{"formula": "Fe3Ge2 (iron germanide)", "sg": "R-3m, no. 166", "case": "spin-parallel state", "xc": "DFT-PBEsol", "density of states within about 0.2 eV of the Fermi level [states/eV per atom]": 0.653, "largest spin moment on one atom [μB]": 1.676}
{"formula": "potassium tantalate", "sg": "Cmmm, no. 65", "measured": "KTaO3 (Pm-3m): volume = 12.69 Å³/atom (298 K, diffraction)", "xc": "hybrid DFT (HSE06)", "volume [Å³/atom]": 13}
{"formula": "hexagonal Laves phase Mn2Co3Ge", "sg": "P63/mmc", "case": "-1.5% biaxial strain in the (11-20) plane, other dimensions held", "xc": "hybrid DFT (HSE06)", "density of states within about 0.4 eV of the Fermi level [states/eV per atom]": 0.298, "spin polarisation near the Fermi level [%]": -14.63, "largest spin moment on one atom [μB]": 4.144, "energy relative to the unstrained cell [meV/atom]": 5.740, "mean in-plane stress, positive in tension [GPa]": -4.927}
{"formula": "Ba4AgAuO6 (barium silver gold oxide)", "sg": "Cmcm, no. 63", "case": "pressure: 20 GPa", "xc": "DFT-PBEsol", "remark": "doubtful: the result may have an error that comes from the set-up or the analysis", "electron effective mass [m_e]": 0.61}
{"formula": "intermetallic MnFe3PtNi3", "sg": "Imm2, no. 44", "case": "ε_biax = -1% in the (001) plane", "xc": "PBEsol+DMFT", "largest lasting moment of a d shell in the paramagnet [μB]": 3.404, "largest instantaneous moment of a d shell [μB]": 3.602}
{"formula": "Sr3Bi2O8 (strontium bismuth oxide)", "sg": "R-3m, no. 166", "xc": "DFT (r2SCAN)", "electron effective mass [m_e]": 0.33}
{"formula": "Nb5WSi4", "sg": "P4/mmm", "xc": "PET-OMat-S (machine-learned potential)", "remark": "without LO-TO splitting", "highest zone-center phonon [cm-1]": 288}
{"formula": "intermetallic Ni2AgCuSn4", "sg": "P-3m1, no. 164", "xc": "hybrid DFT (HSE06)", "bulk modulus [GPa]": 94}
{"formula": "Hf2Nb2CN", "sg": "P3m1, no. 156", "xc": "WC", "remark": "doubtful: it includes the strain energy of another functional's geometry", "formation energy [eV/atom]": -0.9}
{"formula": "WSbS5", "sg": "C2/c, no. 15", "xc": "DFT (r2SCAN)", "mean distance from the Sb site to its 4 nearest neighbours [Å]": 2.421}
{"formula": "ordered Hf0.25Zr0.75N", "sg": "C2/m, no. 12", "case": "under uniaxial strain of +1.5% in the [100] direction, other dimensions fixed", "xc": "DFT-PBEsol", "density of states within about 0.2 eV of the Fermi level [states/eV per atom]": 0.317, "energy relative to the unstrained cell [meV/atom]": 3.493, "uniaxial stress, positive in tension [GPa]": 6.569}
{"formula": "purple gold (AuAl2)", "case": "ε_biax = -2% in the (111) plane", "measured": "unstrained AuAl2 (Fm-3m): volume = 18.00 Å³/atom (diffraction)", "xc": "DFT-PBEsol", "volume [Å³/atom]": 18}
{"formula": "Nb3Au2", "sg": "I4/mmm", "case": "+1.5% uniaxial strain along [001]", "measured": "unstrained Nb3Au2 (I4/mmm): volume = 17.34 Å³/atom (diffraction)", "xc": "PET-OMAD-S (machine-learned potential)", "volume [Å³/atom]": 17}
{"formula": "Ca2GeS4", "sg": "P2_1/m, no. 11", "case": "under uniaxial strain of +2.4% in the [001] direction, other dimensions fixed", "xc": "hybrid DFT (HSE06)", "calculated smallest direct gap [eV]": 3.383, "energy relative to the unstrained cell [meV/atom]": 3.219, "uniaxial stress, positive in tension [GPa]": 1.851}
{"formula": "PtTl2F6 (platinum thallium fluoride)", "sg": "P-3m1, no. 164", "case": "uniaxial strain ∥ [1-100]: +3%", "xc": "DFT (r2SCAN)", "reflectance at 589 nm [%]": 12.22, "refractive index at 589 nm": 2.075, "extinction coefficient at 589 nm": 0.000, "refractive index at 193 nm": 2.365}
{"formula": "intermetallic HfIr", "sg": "P4/mmm, no. 123", "xc": "hybrid DFT (HSE06)", "density of states within about 0.2 eV of the Fermi level [states/eV per atom]": 0.481, "mean Fermi velocity [10⁵ m/s]": 7.335}
{"formula": "LaErAg2Si2 (lanthanum erbium silver silicide)", "sg": "P-3m1, no. 164", "xc": "PET-OMat-S (machine-learned potential)", "lowest optical phonon at the zone centre (negative if imaginary) [cm⁻¹]": -86.44}
{"formula": "Sc3SbIn2F14", "sg": "Imm2, no. 44", "xc": "HSE06+BSE", "binding energy of the lowest direct exciton [eV]": 1.010, "energy of the lowest bright exciton [eV]": 4.273, "refractive index at 589 nm with excitons": 1.877}
{"formula": "C12H8N2O4", "sg": "P-1", "measured": "a = 3.738, b = 6.393, c = 10.779 Å (single crystal, 298 K, single-crystal X-ray diffraction, on the paper's own axes)", "xc": "HSE06+D3", "lattice constant a [Å]": 3.733, "lattice constant b [Å]": 6.356, "lattice constant c [Å]": 10.71, "density [g/cm³]": 1.636, "mean distance to the nearest neighbour [Å]": 1.157, "shortest distance from N to its first shell of neighbours [Å]": 1.322}
{"formula": "PbZrO3", "sg": "P4mm", "case": "on the lattice of PbSnO3", "xc": "WC", "calculated band gap [eV]": 2.2}
{"formula": "AlBN2", "sg": "Pmm2, no. 25", "case": "pressure: 2 GPa", "xc": "r²SCAN+rVV10", "hole mass (harmonic mean over directions) [m_e]": 1.315}
{"formula": "Na3Ba3As2Bi", "sg": "P-62m, no. 189", "case": "pressure: 1.5 GPa", "xc": "SCAN", "electron effective mass [m_e]": 0.25}
{"formula": "intermetallic PdCu3Au", "sg": "Cm, no. 8", "case": "pressure: 12 GPa", "xc": "DFT (r2SCAN)", "density of states within about 0.2 eV of the Fermi level [states/eV per atom]": 0.294}
{"formula": "MnCr3Te4 (manganese chromium telluride)", "sg": "P-42m, no. 111", "xc": "DFT (r2SCAN)", "magnetic moment [μB/atom]": 0.1}
{"formula": "Hf2GeSi2", "sg": "P4/mbm, no. 127", "xc": "DFT (r2SCAN)", "density [g/cm³]": 9.440, "mean distance to the nearest neighbour [Å]": 2.536, "lattice constant a [Å]": 6.764, "lattice constant c [Å]": 3.735, "mean distance from the Ge site to its 4 nearest neighbours [Å]": 2.686}
{"formula": "intermetallic MnAlSn", "sg": "P4/nmm, no. 129", "case": "up-up-down-down antiferromagnetic order", "xc": "hybrid DFT (HSE06)", "remark": "doubtful", "energy relative to the parallel start [meV per Mn atom]": 105.0}
{"formula": "HgHfN2 (mercury hafnium nitride)", "sg": "P3m1, no. 156", "xc": "r²SCAN+D3(BJ)-ATM", "remark": "without LO-TO splitting", "highest zone-center phonon [cm-1]": 672}
{"formula": "selenium", "sg": "Pm-3m, no. 221", "measured": "Se (P3121): bulk modulus = 8.3 GPa (298 K)", "xc": "DFT-PBEsol", "bulk modulus [GPa]": 81}
{"formula": "MgSnS2 (magnesium tin sulfide)", "sg": "P4/nmm, no. 129", "case": "using the MgSnSe2 cell parameters", "xc": "SOGGA", "median energy of the optical transitions [eV]": 2.837}
{"formula": "Hf3CoO (hafnium cobalt oxide)", "sg": "Cmcm, no. 63", "xc": "DFT-PBEsol", "remark": "without LO-TO splitting", "highest zone-center phonon [cm-1]": 432}
{"formula": "Al8P7As", "sg": "Fmm2", "xc": "MACE-MPA-0+D3(BJ) (machine-learned potential)", "remark": "without LO-TO splitting", "highest zone-center phonon [cm-1]": 440}
{"formula": "Sn3HfSSe7", "sg": "Cm", "case": "-0.5% uniaxial strain along [010]", "xc": "r²SCAN+rVV10", "calculated band gap [eV]": 0.2}